Simulation summary

With PBE+D3(BJ), we obtain for Nb1 Pt1 Se4 in P2/m, monoclinic (at 2 GPa) a d_max from Nb to its first coordination shell of 2.601 Å and a dilatation ΔV/V of -3.927 %.
With PBEsol, we obtain for La5Sb3 in P63/mcm a ρ_calc of 6.967 g/cc, a mean nearest-neighbour (NN) spacing of 3.216 Å, an a of 9.446 Å, a lattice parameter c of 6.537 Å and a mean distance d_avg of the 11 nearest atoms from the Sb site of 3.462 Å. In the lab, it shows a = 9.42, c = 6.62 Å (D8_8).
Calculations on Zr2S3Se in P3m1 with LDA (remark: without LO-TO splitting) yield a maximum zone-center phonon frequency (no LO-TO splitting) of 338 1/cm.
Calculations on rock-salt YAs in Fm-3m with MS2 yield a mean atomic volume of 24 Å3/atom. In the lab, it shows a volume of 24.21 Å³/atom (diffraction).
With rSCAN, we obtain for a sheet of PbZrBr6 an E_vac − E_VBM of 7.3 eV.
With PBE, we obtain for B1 Ga1 In1 N3 in P3m1, trigonal a mean atomic volume of 11 Å3/atom.
Calculations on FeRe2CSn in P4/mmm with PBE (remark: not the ground state) yield a ΔEf of 0.3 eV per atom.
Calculations on Mo1 Pb2 in P6_222, hexagonal with LDA yield a mean atomic volume of 21 Å3/atom.
With SevenNet-l3i5 (machine-learned potential), we obtain for Co2 Cr1 O8 W1 in P2, monoclinic (remark: without LO-TO splitting) a maximum zone-center phonon frequency (no LO-TO splitting) of 840 1/cm.
With PBE, we obtain for Ba2ZrTiO6 in Fm-3m an a of 8.261 Å, a ρ_calc of 6.006 g/cc and a mean nearest-neighbour (NN) spacing of 2.202 Å.
Calculations on CdZnTe2 in R3m (+2.4% shear strain between [1-100] and [0001]) with PBE yield an energy relative to the unstrained structure of 0.845 meV/atom and a shearing stress (τ) of 0.342 GPa.
With GFN1-xTB (tight binding), we obtain for β-Si3N4 a conduction-band effective mass of 1.26 m_0. Experiment gives Si3N4 (amorphous) an electron mass of 0.5 m_e (film, approximate value).
With PBE+D3(BJ), we obtain for Mo1 Se4 Sn1 in P-3m1, trigonal (at 2 GPa) a dilatation ΔV/V of -3.866 %.
Calculations on CSiO4 in I-4 with MACE-MPA-0 (machine-learned potential) yield a ΔEf of -2.0 eV per atom.
With SevenNet-0 (machine-learned potential), we obtain for C1 Mo2 N1 Ti4 in P-3m1, trigonal (remark: doubtful: it relaxed to a cell whose proportions differ from the given one's by over 8%) a ΔEf of -0.8 eV per atom.
Calculations on 4H-Ge in P6_3/mmc, hexagonal with LDA yield a mean atomic volume of 22 Å3/atom. Measurements on Ge (Fd-3m) find a volume of 22.63 Å³/atom (diffraction).
With PBEsol, we obtain for Ca1 Mn2 P2 in P-3m1, trigonal (spins alternating (11-20) planes) a computed Eg of 0.0 eV.
Calculations on C11b NbSi2 in I4/mmm with PBE yield a mean atomic volume of 15 Å3/atom. Experiment gives NbSi2 (P6222) a volume of 14.60 Å³/atom (diffraction).
Calculations on MnCrFeO4 in Imma with PBE+U yield an a of 6.068 Å, a unit cell dimension b of 6.105 Å and a lattice parameter c of 8.619 Å.
With GFN1-xTB (tight binding), we obtain for S4 Zr3 in Cmmm, orthorhombic (+1.5% biaxial strain in the (100) plane) a mean atomic volume of 22 Å3/atom.
Calculations on a sheet of GeSe (+1.5% biaxial strain in its plane) with RPBE (remark: doubtful: it relaxed to a cell whose proportions differ from the given one's by over 8%) yield an energy relative to the unstrained structure of 2.682 meV/atom and a mean normal membrane stress (tension positive) of 0.522 N/m.
With MACE-MPA-0+D3(BJ) (machine-learned potential), we obtain for β-LiGaO2 (-1% uniaxial strain along [010]) a mean atomic volume of 11 Å3/atom. In experiments on unstrained LiGaO2 (Pna21), the volume is 10.75 Å³/atom (diffraction).
Calculations on Fe3 Li3 O8 Pt1 in R-3m, rhombohedral with r²SCAN (remark: not the ground state) yield a ρ_calc of 5.718 g/cc, a mean nearest-neighbour (NN) spacing of 2.057 Å, an a of 5.954 Å, a lattice parameter c of 14.51 Å and a mean distance d_avg of the 6 nearest atoms from the Pt site of 2.021 Å.
Calculations on Ag1 Bi1 Cl6 Rb2 in P4/mmm, tetragonal (at 4 GPa) with PBE yield an a of 5.247 Å, a lattice parameter c of 10.55 Å, a ρ_calc of 4.003 g/cc, a mean nearest-neighbour (NN) spacing of 2.763 Å, a minimum distance from Cl to its nearest neighbors of 2.622 Å and a d_max from Cl to its first coordination shell of 2.623 Å.